At the HSEsol level, BaCuSb (space group P63/mmc) shows a cell volume per atom of 28 Å^3/atom.
According to DFT (r2SCAN), L12 PuPt3 has a cell volume per atom of 18 Å^3/atom. In experiments on it, the volume is 17.29 Å³/atom (diffraction).